DFT results

Measurements on Cr3NAs (I4/mcm) find a volume of 11.59 Å³/atom (diffraction). With r2SCAN+rVV10, we obtain for antiperovskite Cr3NAs a mean atomic volume of 11.3 Å3/atom.
With mBEEF, we obtain for Ca2LaIr [Pnma] (remark: doubtful: it includes the strain energy of another functional's geometry) a ΔH_f of -0.36 eV per atom.
Calculations on Ba substituting for Ca (4-fold site) in Ca4PdN2 [Cmcm] (1 in 16) with r2SCAN+SOC (remark: doubtful: it includes the strain energy of another functional's geometry) yield a ΔE_sub of 0.70 eV.
With LDA, we obtain for Sc4Pd4SnPb [P4/m] (remark: doubtful: it includes the strain energy of another functional's geometry) an enthalpy of mixing ΔH_mix from the P4/mbm end members Sc2Pd2Sn and Sc2Pd2Pb of -0.655 meV atom⁻¹.